DFT results

PBEsol predicts that Fe2BaP2 (space group I4/mmm, tetragonal) has an elastic modulus C33 of 118.7 GPa, an elastic modulus C44 of 59.54 GPa, a Poisson's ratio (Voigt–Reuss–Hill average) of 0.240, a polycrystalline longitudinal sound velocity of 5.521 km s⁻¹, a transverse sound velocity v_t of the polycrystalline aggregate of 3.228 km s⁻¹ and an elastic Debye temperature θ_D of 412.9 K.
PBE predicts that ZnCa2As2 (space group I4/mmm, tetragonal) has a calculated E_g^dir of 0.870 eV.
PBE predicts that cubic AlP ((001)-plane biaxial strain: +1%) (remark: doubtful: the result may have an error that comes from the set-up or the analysis) has an electron effective mass of 0.35 mₑ.
r2SCAN predicts that Al3BN2P2 (space group P-4m2, tetragonal) (under uniaxial strain of +2.4% in the [001] direction) has a volume of 13.0 Å3/atom.
PBEsol gives Ga3PN2 (space group I-4m2) a theoretical density of 5.337 g/cm³, a mean nearest-neighbour distance of 2.044 Å, a lattice parameter a of 3.420 Å, a c lattice constant of 14.26 Å and a ⟨d⟩ from the N site to its 4 NNs of 2.001 Å.
r2SCAN predicts that SnSiO4 (space group I-4, tetragonal) (-3.6% [001] uniaxial strain, lateral dimensions fixed) has a calculated E_g^dir of 4.262 eV.
HSE06@PBE predicts that rock-salt NaBr (space group Fm-3m, cubic) has a calculated band gap of 5.32 eV. Experiment gives it a band gap of 7.5 eV (NaCl structure, approximate value).
r2SCAN predicts that NbZr2TaN4 (space group P-6m2, hexagonal) (remark: without LO-TO splitting) has an ω_max(Γ) of 654 1/cm.
PBEsol+D3(BJ) gives InGaP2 (space group P3m1, trigonal) a calculated band gap of 0.72 eV. In experiments on InGaP2 (phase not stated), the band gap is 1.83 eV (p-type layer in tandem cell).
PBE predicts that 2H-SiC (space group P63mc, hexagonal) (remark: without LO-TO splitting) has an ω_max(Γ) of 827 1/cm. As measured, SiC (3-layer polytype, F-43m) has a highest zone-centre phonon of 795 cm⁻¹ (Raman).
PBE predicts that δ-WN (space group P-6m2) (on the lattice of WC) has an in-plane ρλ product of 5.988 10⁻¹⁶ Ω m² and a ρλ along the c-axis of 4.887 10⁻¹⁶ Ω m².
PBEsol gives tetragonal SrC2 (space group I4/mmm) (-1% uniaxial strain along [110]) a calculated E_g^dir of 2.192 eV.
LAK predicts that NbZr3N4 (space group Pm-3m, cubic) has a DOS near E_F (about ±0.2 eV) of 0.406 states/eV per atom.
revPBE gives OsO2 (space group P42/mnm, tetragonal) ((001)-plane biaxial strain: +1%) a DOS near E_F (about ±0.2 eV) of 0.508 states/eV per atom.
PET-OMat-S (machine-learned potential) gives AgRhIr2 (space group P3m1, trigonal) (remark: without LO-TO splitting) an ω_max(Γ) of 207 1/cm.
PBEsol+D3 predicts that GeSSe (space group P3m1, trigonal) (under uniaxial strain of -1.5% in the [0001] direction) has a volume of 19.9 Å3/atom.
r2SCAN predicts that In2Au (space group Fm-3m, cubic) ((001)-plane biaxial strain: -2%) (remark: doubtful) has a total energy per atom referenced to zero strain of 3.897 meV atom⁻¹.
r2SCAN gives γ-CuBr a volume of 22.6 Å3/atom. In experiments on it, the volume is 23.03 Å³/atom (diffraction).
HSE06@PBE predicts that ZnSiN2 (space group P3m1, trigonal) ((0001)-plane biaxial strain: +2%) has a calculated band gap of 2.05 eV.
PET-MAD-S 1.6 (machine-learned potential) gives Al3W2 (space group I4/mmm, tetragonal) a lowest zone-centre optic mode frequency (negative when imaginary) of 118.5 1/cm.
PBEsol gives Y2ZnHg (space group Fm-3m) a transverse sound velocity v_t of the polycrystalline aggregate of 1.995 km s⁻¹ and an elastic Debye temperature θ_D of 232.2 K.
PET-OMAD-S (machine-learned potential) gives CaC2 (space group I4/mmm, tetragonal) a volume of 15.4 Å3/atom. As measured, CaC2 (P-1) has a volume of 16.32 Å³/atom (diffraction).
GW (G₀W₀@PBE) predicts that alpha-KHF2 (space group I4/mcm, tetragonal) has a calculated band gap of 11.24 eV.
PBEsol gives WRuSi (space group F-43m) a polycrystalline longitudinal sound velocity of 5.739 km s⁻¹, a transverse sound velocity v_t of the polycrystalline aggregate of 2.817 km s⁻¹ and an elastic Debye temperature θ_D of 373.6 K.